hexagonal potassium fluoride (KF) (P6_3/mmc) by r2SCAN meta-GGA -> formation energy -2.90 eV/atom [observed: KF (Fm-3m): formation enthalpy = -134.5 kcal/mol (from solid metal and gaseous halogen)]
PdBe2 (Pnma) by isotropic Eliashberg theory in r²SCAN -> superconducting temperature by isotropic Eliashberg theory in r2SCAN, with any correction for spin-orbit coupling 0.4 K
tetragonal gallium monotelluride (GaTe) (I4/mcm) by r²SCAN+rVV10 -> density 5.92 g/cm³, energy above competing phases 185 meV/atom, cohesive energy 3.00 eV/atom [observed: GaTe (monoclinic, C2/m): density = 5.44 g/cm³]
orthorhombic K3InP2 (Ibam) by HSE06 hybrid DFT -> calculated band gap 1.51 eV
Zr6TiN6H2 (R-3m) by anisotropic Eliashberg theory in r²SCAN -> superconducting temperature by anisotropic Eliashberg theory in r2SCAN 0.1 K
trigonal SrMn2Bi2 (P-3m1) by HSE06 hybrid DFT -> calculated band gap 0.94 eV
Cd7Si3Se13 (R3) by r²SCAN+rVV10 -> density 4.93 g/cm³, cohesive energy 3.08 eV/atom
cubic Nb6PtAl(321) surface (Pm-3) by r2SCAN meta-GGA -> surface energy 2.42 J/m2
CsHf6O2(CN2)3F15 (Cm) by r²SCANh -> formation energy -2.93 eV/atom
marcasite-type ruthenium diarsenide, temperature: 300, bands: hse06, carriers: electrons, doping: 19 by AMSET without the carriers' screening of phonons (r²SCAN's bands fitted to HSE06's, with spin-orbit coupling) -> mobility of electrons at 300 K by AMSET 144 cm²/(V s), mobility of electrons at 300 K by AMSET along the second-best axis 177 cm²/(V s), share of polar phonons in the pure crystal's scattering of electrons at 300 K 97 %, rate at which polar phonons scatter electrons in the pure crystal at 300 K 19.1 per ps, mobility with 10¹⁹ electrons per cm³ at 300 K by AMSET 94 cm²/(V s), conductivity with 10¹⁹ electrons per cm³ at 300 K by AMSET 151 S/cm
triclinic CdZnGe2AsP3(31-3) surface (P1) by r2SCAN meta-GGA -> surface energy 0.77 J/m2
BaSr2PbTe4 (Pmmm) by r²SCAN+rVV10 -> shear modulus 21 GPa, Young's modulus 54 GPa
orthorhombic YWB4 (Pbam) by HSE06 hybrid DFT -> calculated band gap 0.00 eV
MgV2S4 (Pnnm) by r²SCAN+rVV10 -> formation energy -1.28 eV/atom
tetragonal Mn4AsTe2 (I4/mmm) by r2SCAN meta-GGA -> bulk modulus 18 GPa
rock-salt hafnium(III) nitride (Fm-3m) by r2SCAN meta-GGA -> density 13.82 g/cm³, energy above competing phases 37 meV/atom, cohesive energy 7.52 eV/atom, states at Fermi level 0.30 per eV per atom [observed: density = 13.8 g/cm³ (cubic, 298 K), cohesive energy = 8.03 eV per atom (NaCl type)]
trigonal Ag2Sn(01-11) surface (P-3m1) by r²SCAN+rVV10 -> surface energy 0.65 J/m2
triclinic Al2H3F3 (P1) by r2SCAN meta-GGA -> density 2.40 g/cm³, energy above competing phases 38 meV/atom, cohesive energy 4.03 eV/atom
Au2Sb2TeSe (P-1), (11-1) surface by r²SCAN+rVV10 -> surface energy 0.48 J/m2
orthorhombic Zr2TiN4(101) surface (Pnma) by r2SCAN meta-GGA -> surface energy 1.66 J/m2
beta-beryllium diiodide by HSE06+D3 -> formation energy -0.62 eV/atom [observed: BeI2 (phase not stated): formation enthalpy = -192.5 kJ/mol (298.15 K)]
Ta3Mo4Re2Fe (P4/mmm), (105) surface by r2SCAN meta-GGA -> surface energy 3.02 J/m2
trigonal MgAs2O6 (P-31m), temperature: 300 by r2SCAN meta-GGA -> lattice thermal conductivity in its best direction at 300 K by the Boltzmann equation in r2SCAN 24.91 W/(m K), mean lattice thermal conductivity with one isotope of each element at 300 K by the Boltzmann equation in r2SCAN 19.91 W/(m K), share of the heat-carrying phonons' scattering that is by four-phonon collisions at 300 K by the Boltzmann equation in r2SCAN 3.8 %, free path beyond which half of the heat is carried at 300 K by the Boltzmann equation in r2SCAN 45.0 nm, lattice thermal conductivity along a at 300 K by the Boltzmann equation in r2SCAN 24.91 W/(m K), lattice thermal conductivity along b at 300 K by the Boltzmann equation in r2SCAN 24.91 W/(m K)
Γ-Fe4Zn9 by r2SCAN meta-GGA -> volume 13.5 Å³/atom
rhombohedral lithium vanadium disulfide (LiVS2) (R-3m) by r²SCAN+rVV10 -> volume 15.7 Å³/atom [observed: LiVS2 (P-3m1): volume = 15.19 Å³/atom (diffraction)]
rhombohedral ScSiSe3 (R-3) by r2SCAN meta-GGA -> shear modulus 15 GPa, Young's modulus 38 GPa
β-MnO2 (P42/mnm) by Meep, on r²SCAN with the gap of HSE06 -> wire-grid extinction ratio at 365 nm 15.7 dB, wire-grid transmittance at 365 nm 74 %
Be2Al2CSe2S (Pmm2), temperature: 300 by r2SCAN meta-GGA -> lattice thermal conductivity in its best direction at 300 K by the Boltzmann equation in r2SCAN 62.15 W/(m K), mean lattice thermal conductivity with one isotope of each element at 300 K by the Boltzmann equation in r2SCAN 61.32 W/(m K), share of the heat-carrying phonons' scattering that is by four-phonon collisions at 300 K by the Boltzmann equation in r2SCAN 4.3 %, free path beyond which half of the heat is carried at 300 K by the Boltzmann equation in r2SCAN 124.4 nm, lattice thermal conductivity along a at 300 K by the Boltzmann equation in r2SCAN 62.15 W/(m K), lattice thermal conductivity along b at 300 K by the Boltzmann equation in r2SCAN 59.20 W/(m K)
Ba2LaAgHf4O12 (Pm), temperature: 300 by r2SCAN meta-GGA -> lattice thermal conductivity along c at 300 K by the Boltzmann equation in r2SCAN 1.86 W/(m K)
cubic lithium auride (LiAu) (F-43m) by r2SCAN meta-GGA -> calculated Kane energy of the transition across the least direct gap 5.28 eV
Y15Bi4Mg5AsSe15 (P4/mmm), wavelength: 555, thickness: 200 by r²SCAN+rVV10, for the best-conducting or the mean polarisation (remark: above a zero of ε1 at 1.86 eV that is too damped to count) -> energy of the lowest plasmon for the best-conducting or the mean polarisation 15.87 eV
trigonal Na12Sr2Ca(CN2)9 (P-3m1) by r²SCAN, of the electrons alone, at long wavelengths -> birefringence 0.000, refractive index 1.728